Computed values

Q: What does perturbation theory (r2SCAN) give for KN2Nb in No. 33?
A: The ε∞ (AMSET input) is 5.9.

Q: What does vdW-DF3-opt2 give for ThAl2C2 in P-3m1?
A: The net magnetization is 0.00 Bohr magnetons per atom.

Task: estimate the r2SCAN+rVV10 result for Al2As4MgSi in No. 121.
Answer: formation energy from the elements -0.50 eV atom⁻¹

Q: What does r²SCAN give for GeLi2O3 in No. 36?
A: The high-frequency dielectric constant is 2.86, the lowest zone-centre optical mode frequency is 155 cm-1, the maximum zone-center phonon frequency with LO-TO splitting is 903 cm-1 and the mean infrared-active phonon frequency is 407 cm-1.

Task: estimate the HSE06 result for matlockite-type BaClH.
Answer: theoretical band gap Eg 4.52 eV

Task: estimate the r²SCAN result for ClNTh in No. 129.
Answer: ρ_calc 7.98 g/cm³, formation energy ΔEcp relative to the most competing phases -318 meV/atom and cohesive energy per atom 6.45 eV atom⁻¹

Task: estimate the r²SCAN result for Ag3V5O14 in P31m.
Answer: formation energy from the elements -1.99 eV atom⁻¹

Q: What does rev-vdW-DF2 give for BiInS3 in No. 160?
A: The ρ_calc is 5.30 g/cm³.

Q: What does r2SCAN+rVV10 give for Bi2InSe4I in P3m1?
A: The net magnetization is 0.00 Bohr magnetons per atom.

Q: What does r²SCAN give for Ca2Cu2I in No. 187?
A: The net magnetization is 0.00 Bohr magnetons per atom.

Task: estimate the r²SCAN result for Sn4Po3Te in Pm-3m.
Answer: net magnetization 0.00 Bohr magnetons per atom

Q: What does r²SCAN give for Be2IrNi in No. 225?
A: The ρ_calc is 11.42 g/cm³, the formation energy ΔEcp relative to the most competing phases is -55 meV/atom, the cohesive energy per atom is 5.44 eV atom⁻¹ and the DOS at the Fermi level is 0.24 per eV per atom.

Q: What does r²SCAN give for HfNbH3 in R3m?
A: The formation energy from the elements is -0.37 eV atom⁻¹.

Q: What does r²SCAN give for CaO2Ti in No. 187?
A: The net magnetization is 0.00 Bohr magnetons per atom.

Q: What does r2SCAN+rVV10 give for AsGeP in No. 36?
A: The net magnetization is 0.00 Bohr magnetons per atom.

Task: estimate the r2SCAN, of the electrons alone, at long wavelengths result for C2Cs2N7Na3 in No. 69.
Answer: refractive index (RI) 1.700 and birefringence magnitude 0.055

Task: estimate the r²SCAN result for B20 MnSi in No. 198.
Answer: atomic volume 11.8 Å^3/atom
When it is measured, the volume is 11.82 Å³/atom (diffraction).

Q: What does r2SCAN+rVV10 give for Ba2Cl2N2Zr in No. 139?
A: The wavenumber of the softest optical phonon is -160 cm-1 and the maximum zone-center phonon frequency with LO-TO splitting is 547 cm-1.

Task: estimate the r²SCAN result for Bi2F8O4Pb5 in No. 139.
Answer: electronic contribution to the dielectric constant from r2SCAN 4.30

Task: estimate the r2SCAN+rVV10 result for BrIn3P2S in No. 31.
Answer: electron DOS mass 0.17 mₑ, lightest principal electron mass 0.15 mₑ, maximum directional electron effective mass 0.23 mₑ, energy separation to the next conduction band at the CBM 0.89 eV, DOS effective mass md* for holes 0.85 mₑ and effective hole mass mh* along the direction of smallest mass 0.16 mₑ

Task: estimate the r2SCAN+U result for CoLa2NiO6 in No. 148.
Answer: ρ_calc 7.13 g/cm³ and formation energy ΔEcp relative to the most competing phases -13 meV/atom

Task: estimate the r2SCAN+rVV10 result for TlTi2(PO4)3 in R-3c.
Answer: theoretical lowest direct bandgap 3.17 eV

Task: estimate the r2SCAN+rVV10 result for TaWTe in P4/nmm.
Answer: formation energy from the elements -0.06 eV atom⁻¹

Q: What does r²SCAN give for Hf2HgB2Te in P3m1 (wavelength: 1064, thickness: 10)?
A: The lowest of the three principal plasma energies is 2.30 eV, the reflectivity R(λ = 1064 nm) is 60 %, the plasmonic figure of merit −ε′/ε″ at 1064 nm is 0.25, the CIELAB lightness is 75, the CIELAB a* is -1 and the b* color value (+ yellow, − blue) is 5.